Simulation summary

According to DFT (PBEsol), SrAg2S2 (P-3m1, trigonal) has a bulk modulus of 66 GPa.

At the SevenNet-l3i5 (machine-learned potential) level, Mn2Fe3Pt2Co (Pmm2, orthorhombic) shows a volume of 13 Å³/atom.

According to SOGGA, Sc5Bi4Se (I4/m) (remark: doubtful: it includes the strain energy of another functional's geometry) has a formation energy of -0.9 eV/atom.

At the DFT (PBEsol) level, AgZn2GaO4 (Ama2, orthorhombic) (remark: doubtful: it relaxed to a cell whose proportions differ from the given one's by over 8%) shows a reflectance at 589 nm of 14.28 %, a refractive index at 589 nm of 2.084, an extinction coefficient at 589 nm of 0.462, a refractive index at 193 nm of 2.067 and an extinction coefficient at 193 nm of 0.716.

According to r2SCAN meta-GGA, NaCdF3 (R3c) (-1% uniaxial strain along [11-20]) has a median energy of the optical transitions of 12.86 eV, an energy relative to the unstrained cell of 0.265 meV/atom and a uniaxial stress, positive in tension of -0.534 GPa.

At the MACE-MPA-0 (machine-learned potential) level, In2Sc3N5 (R3m, rhombohedral) shows a lowest optical phonon at the zone centre (negative if imaginary) of 55.68 cm⁻¹.

At the HSE06 hybrid DFT level, Sc6WO12 (R-3) (+1.2% biaxial strain in the (0001) plane) shows a calculated band gap of 4.7 eV.

At the DFT-LDA level, NiAu2CuIn2 (P3m1, trigonal) (remark: doubtful: it includes the strain energy of another functional's geometry) shows a formation energy of -0.1 eV/atom.

According to rVV10, XeF2 (I4/mmm, tetragonal) (uniaxial strain ∥ [001]: -0.75%) has an electron effective mass of 1.10 m_e.

According to DFT (PBEsol), VRuCoGa (F-43m, cubic) has a density of states within about 0.2 eV of the Fermi level of 0.920 states/eV per atom, a mean Fermi velocity of 1.782 10⁵ m/s, a spin polarisation near the Fermi level of 78.65 % and a largest spin moment on one atom of 0.695 μB.

At the DFT (PBEsol) level, ScSbS (P4/nmm) (+4.5% uniaxial strain along [001], other dimensions held) shows a density of states within about 0.2 eV of the Fermi level of 0.133 states/eV per atom, an energy relative to the unstrained cell of 17.21 meV/atom and a uniaxial stress, positive in tension of 5.465 GPa.

At the MACE-MPA-0 (machine-learned potential) level, Mg2Zn3O5 (Imm2) shows a lowest optical phonon at the zone centre (negative if imaginary) of 82.78 cm⁻¹.

At the PET-OMat-S (machine-learned potential) level, U2RhCd8 (P4/mmm, tetragonal) (remark: without LO-TO splitting) shows a highest zone-center phonon of 191 cm-1.

At the r2SCAN+rVV10 level, Sc4PbAsTe2 (P2/m) shows a density of states within about 0.2 eV of the Fermi level of 0.363 states/eV per atom.

According to r2SCAN+rVV10, C34H20F4O2 (P-1, triclinic) (pressurized to 3 GPa) (remark: doubtful) has an electron effective mass of 1.90 m_e.

At the DFT (PBEsol) level, Zr4NiGaN2 (P-6m2, hexagonal) shows a formation energy of -1.1 eV/atom.

At the B3LYP level, In4TeS3 (C2/m) (Cm order with 0% unlike pairs) (remark: doubtful: it includes the strain energy of another functional's geometry) shows an energy relative to the Pm order of 22.93 meV/atom.

At the revM06 level, bromoform (CHBr3) (P63, hexagonal) shows a calculated smallest direct gap of 6.901 eV.

According to r2SCAN+D3(BJ), C4H5BrN2O (P-1, triclinic) (pressurized to 3 GPa) (remark: without LO-TO splitting) has a highest zone-center phonon of 3637 cm-1.

At the r2SCAN meta-GGA level, LaGaOSe2 (P4/nmm, tetragonal) shows an electron effective mass of 1.28 m_e.

According to SevenNet-l3i5+D3(BJ) (machine-learned potential), NaBiSn2O6 (P4/mmm, tetragonal) has a bulk modulus of 153 GPa.

At the r2SCAN meta-GGA level, YGa2AlN4 (I-4, tetragonal) shows an electron effective mass of 0.26 m_e.

According to PET-OMAD-S (machine-learned potential), Zn3Se2S (Pm, monoclinic) has a formation energy of -0.7 eV/atom.

At the rMS-RPBEl level, TiSe2 (R-3m, rhombohedral) (pressurized to 4 GPa) shows a calculated band gap of 0.0 eV. In the lab, TiSe2 (1T, normal state (1x1x1), P-3m1) at ambient pressure shows a band gap of 0.08 eV (300 K, ARPES).